Computed values

| Crystal | Space group | System | Method | Atomic volume [Å^3/atom] | observed |
|---|---|---|---|---|---|
| Mg3Nb6O11 (magnesium niobium oxide) | P-3m1 | - | HSE06 | 12 | volume 11.80 Å³/atom (diffraction) |
| SiSn | I-4m2 | - | r2SCAN | 22 | - |
| intermetallic ScW5 | C2/m | - | PBEsol | 16 | - |
| intermetallic Ca2CeIn9 | I4/mmm | - | SevenNet-l3i5 (machine-learned potential) | 26 | - |
| intermetallic MgCoAgIn | P-42m | - | MACE-MPA-0 (machine-learned potential) | 17 | - |
| niccolite (nickel arsenide) | - | - | CHGNet 0.3.0 (machine-learned potential) | 14 | volume 14.07 Å³/atom (diffraction) |
| C4H8N2OS | P21/c | at 2 GPa | r2SCAN+D3(BJ) | 8 | C4H8N2OS (P21/c) at ambient pressure: volume 10.29 Å³/atom (298 K, diffraction) |
| IrCoRhAl4 | Amm2 | +1% biaxial strain in the (001) plane | r2SCAN | 14 | - |
| MnPt6In | P4/mmm | - | PBEsol | 15 | - |
| alpha-hafnium | - | - | LDA | 21 | volume 22.35 Å³/atom (diffraction) |
| intermetallic V5Zn2Al | I4/mmm | - | PBEsol | 13 | - |
| Gd2Pt5Si2 | P4/mmm | - | TM | 17 | - |
| intermetallic Ta2Mo5 | R-3m | +1% biaxial strain in the (10-10) plane | r2SCAN | 16 | - |
| Y3Si5N9O | Pbcm | - | HSE06 | 12 | volume 11.82 Å³/atom (150 K, diffraction) |
| B4 zinc oxide | - | -2.4% biaxial strain in the (10-10) plane | SCAN+rVV10 | 11 | unstrained ZnO (P63mc): volume 11.90 Å³/atom (293 K, diffraction) |
| WO2 | Pbca | - | PBEsol | 11 | WO2 (P21/c): volume 11.09 Å³/atom (diffraction) |